HSE06@PBE gives rhombohedral ordered In0.5Al0.5N (space group R3m, No. 160) ((0001) biaxial strain, ε_∥ = +1.6%, ε_⊥ = 0) a computed band gap of 1.84 eV. In the lab, In0.5Al0.5N (alloy, wurtzite, P63mc) shows an optical gap of 2.56 eV (film, sputtered on sapphire, degenerate n-type 10^20-10^21 cm-3, Burstein-Moss shifted).

DFT (LDA) gives rhombohedral CdPbSe2 (space group R-3m, No. 166) (remark: doubtful: the gap is so narrow that the bands may be crossed or inverted) a computed band gap of 0.12 eV.

GW (G0W0 from PBE) predicts that zinc-blende AlAs (P = 2 GPa) has a computed band gap of 1.99 eV. Experimentally, AlAs (zincblende, F-43m) at ambient pressure has a band gap of 2.15 eV (298 K).

GW (G0W0 from PBE) predicts that tetragonal PtS (space group P42/mmc, No. 131) has a computed band gap of 1.10 eV. Experimentally, it has an optical gap of 0.8 eV (300 K, direct).

mBJ gives hieratite (F6K2Si) a computed band gap of 11.98 eV. In experiments on it, the optical gap is 9.6 eV (powder, 7.3 K, exciton peak in synchrotron VUV luminescence excitation spectrum).

HSE06@PBE gives zinc-blende CdTe (biaxial ε_∥ = +3.6%, (001) plane) a computed band gap of 1.19 eV. In experiments on unstrained CdTe (F-43m), the band gap is 1.5 eV (bulk).

DFT-PBEsol predicts that tetragonal ordered Ga0.25Al0.75N (space group I-42m, No. 121) (biaxial ε_∥ = -1.5%, (100) plane) has a computed band gap of 3.19 eV. When Ga0.25Al0.75N (alloy, wurtzite, P63mc) is measured, the band gap is 5.25 eV (film, 300 K, deep-UV photoluminescence).

DFT-HSE06 predicts that zinc-blende AlP (space group F-43m) has a computed band gap of 2.31 eV. When it is measured, the band gap is 2.52 eV (0 K, indirect).

DFT (LDA) gives hcp Sr (space group P63/mmc) a computed band gap of 0.00 eV. Experimentally, Sr (Fm-3m) has a band gap of 0 eV (a metal, no gap).

DFT-r2SCAN predicts that rhombohedral BGaP2 (space group R3m, No. 160) has a computed band gap of 0.72 eV.

PBE0 gives KZnSb (space group P-6m2) (+3% biaxial strain in the (0001) plane) a computed band gap of 1.64 eV.

GW (G0W0 from PBE) gives AlH3 (space group R-3c) a computed band gap of 4.50 eV. In experiments on it, the optical gap is 3.72 eV (powder, UV-vis diffuse reflectance absorption edge).